{"formula": "tetragonal gallium phosphide", "sg": "I-4m2", "case": "Sn_Ga, 25% Sn-doped, under +2.4% (001) epitaxial strain", "experimental value": "undoped GaP (phase not stated): band gap = 2.25 eV (300 K, thermal band gap)", "xc": "LDA", "computed max. energy gap near E_F [eV]": 0.877, "computed E_gap (HOMO-LUMO) [eV]": 0.000}
{"formula": "monoclinic ordered GeS0.5Se0.5", "sg": "Cm", "case": "neutral S_Se, simulation box of 36 atoms", "experimental value": "undoped GeS0.5Se0.5 (alloy, Pnma): band gap = 1.38 eV (polarised absorption and photoreflectance)", "xc": "PBE", "computed max. energy gap near E_F [eV]": 0.270, "computed E_gap (HOMO-LUMO) [eV]": 0.270}